Computed values

PET-OMat-S (machine-learned potential) predicts that KZn4Bi3 (R-3m, rhombohedral) has a G_H of 5.37 GPa, a VRH Young's modulus of 15.00 GPa, an elastic stiffness c11 of 39.38 GPa, an elastic stiffness c12 of 20.19 GPa, an elastic stiffness c13 of 18.40 GPa and an elastic stiffness c33 of 29.09 GPa.
r2SCAN meta-GGA predicts that the (010) surface of Ca2CdSb2 (Pnma) (4.6 Å film) has a valence band maximum below the vacuum level of 4.25 eV.
optB86b-vdW gives substitutional tin on the cobalt site (Sn_Co) (site 1 of 2) in orthorhombic Co2Si (substitution level 1/16) a D(E) averaged from about 0.4 eV below to about 0.4 eV above E_F of 0.858 states/eV per atom, a spin polarisation of the electronic states near the Fermi level of -5.23 %, a cell spin magnetic moment of 2.358 μB and a maximum spin magnetic moment on a single atom of 0.263 μB.
When undoped CdP2 (phase not stated) is measured, the band gap is 1.93 eV (approximate). HSE06 hybrid DFT predicts that substitutional tin on the phosphorus site (Sn_P) (site 2 of 2) in orthorhombic CdP2 (substitution level 1/16) has a calculated width of the largest electronic gap close to E_F of 1.198 eV and a calculated occupied-unoccupied gap of 0.000 eV.
DFT-LDA predicts that Ca2Pd2Al4SiGe (Amm2, orthorhombic) (remark: doubtful: it includes the strain energy of another functional's geometry) has a mixing energy relative to CaPdAl2Ge and CaPdAl2Si in the I4mm structure of 0.450 meV/atom.
r2SCAN meta-GGA gives substitutional ruthenium on the palladium site (Ru_Pd) in PdIn (Pm-3m, cubic) (substitution level 1/16) a unit cell dimension a of 3.262 Å, a mean distance between the dopant and its 8 nearest neighbours of 2.813 Å and a ΔV_atom/V_atom of -0.483 %.
HSE06 hybrid DFT predicts that Na5HCl4 (R-3m, rhombohedral) has a formation energy of -1.56 eV/atom.
optB88-vdW gives Mg14YSn (P-6m2, hexagonal) a D(E) averaged from about 0.4 eV below to about 0.4 eV above E_F of 0.523 states/eV per atom.
BLYP+D3(BJ) predicts that the (111) surface of Cs2PoI6 (Fm-3m) (6.8 Å film) has a valence band maximum below the vacuum level of 5.28 eV.
rVV10 predicts that a neutral selenium vacancy (V_Se) (site 1 of 5) in TaPt2SSe5 (Cm, monoclinic) (pure-element reservoirs, 36-atom supercell) (remark: doubtful: a reported test of magnetic order or of stability may not show what is said of it) has a formation energy of 0.33 eV.
r2SCAN meta-GGA predicts that a neutral C interstitial in W2Cr2CN3 (P-6m2) (32-atom cell, from the pure elements) has a formation energy of 3.61 eV.
Experiment gives BeSiN2 (Pna21) a volume of 8.36 Å³/atom (diffraction). HSE06 hybrid DFT predicts that orthorhombic BeSiN2 has a mean atomic volume of 8.3 Å3/atom.
HSE06 hybrid DFT gives substitutional titanium on the bismuth site (Ti_Bi) in BiInO3 (R3c, rhombohedral) (substitution level 1/8) (remark: doubtful) a calculated width of the largest electronic gap close to E_F of 2.507 eV.
HLE16 predicts that Rb2MnCl6 (Fm-3m) has a maximum spin magnetic moment on a single atom of 3.755 μB.
GGA-PBEsol gives a (100) film of SrRhZn (about 9 Å thick (on the ordered crystal's own axes), with Ru for the outermost Rh) a vacuum work function of 2.12 eV.
r2SCAN+SOC predicts that substitutional aluminum on the silicon site (Al_Si) in MgScAu2Si2 (Amm2, orthorhombic) (substitution level 1/8) has a D(E) averaged from about 0.4 eV below to about 0.4 eV above E_F of 0.337 states/eV per atom.